Calculated properties

crystal  symmetry  system  method  remark  result  experimental value
Zn8TeSe7  F-43m  (211) surface  r2SCAN  may be polar  surface energy γ 0.7 J m-2  -
MgZn2Se3  #9  -  Slack's formula on r²SCAN's elastic constants  -  κ_lat at room temperature from Slack's equation 1.9 W m-1 K-1  MgZn2Se3 (alloy, P63mc): thermal conductivity 2.287 W/(m K) (295 K, photopyroelectric calorimetry)
RhSbS  #198  -  HSE06+D3  -  volume 18 Å3/atom  -
CaMg4Ir  #63  -  r²SCAN, for the best-conducting or the mean polarisation  -  lowest plasmon energy for the electric field along the most conductive direction or averaged over directions 9.13 eV  -
NiAs-type VP  P63/mmc  -  r2SCAN  -  density 4.85 g/cm³; E_hull (compound itself excluded from the hull) -69 meV atom⁻¹; cohesive energy of the solid 4.94 eV per atom; DOS at E_F 0.38 per eV per atom  density 5 g/cm³ (X-ray)
corundum-type Mg4Nb2O9  -  -  r²SCAN, with a core hole  -  average O 1s binding energy (core-hole method) 527.85 eV; largest O 1s core-level shift between any two sites 0.36 eV  -
Ca9Bi3N2  P-3m1  (0001) surface  r2SCAN  -  WF 3.4 eV  -
Ba2YbSbO6  #225  -  r2SCAN  -  calculated E_g 0.9 eV  -
AcGe2  #141  -  the Boltzmann equation for a metal (on r²SCAN's electron-phonon coupling, with PBEsol's spin-orbit correction)  -  electron MFP at room temperature (r²SCAN, incl. SOC correction if any) 3.7 nm; intrinsic (phonon-limited) resistivity ρ at room temperature 69.76 uOhm cm; r2SCAN resistivity of a square wire of width 8 nm at room temperature, including any spin-orbit correction 89.2 uOhm cm; electron transport relaxation time τ_tr at room temperature (Drude model, r2SCAN, incl. any SOC correction) 5.4 fs; resistivity anisotropy ρ_max/ρ_min (r2SCAN, with any spin-orbit correction) 1.08; electrical resistivity due to phonon scattering at room temperature in the direction of highest conductivity (r²SCAN plus any spin-orbit coupling correction) 66.26 uOhm cm  -
Ca2Ni2Cu  Immm  -  r2SCAN  -  density 4.76 g/cm³; E_hull (compound itself excluded from the hull) 12 meV atom⁻¹; cohesive energy of the solid 3.58 eV per atom; DOS at E_F 0.45 per eV per atom  -
Ti2CN  #74  -  r2SCAN  -  volume 10 Å3/atom  -
AgAlSeS  I212121  -  HSE06+D3  -  calculated smallest direct band-gap energy E_g,dir 2.85 eV; density 4.64 g/cm³; E_hull (compound itself excluded from the hull) 8 meV atom⁻¹  -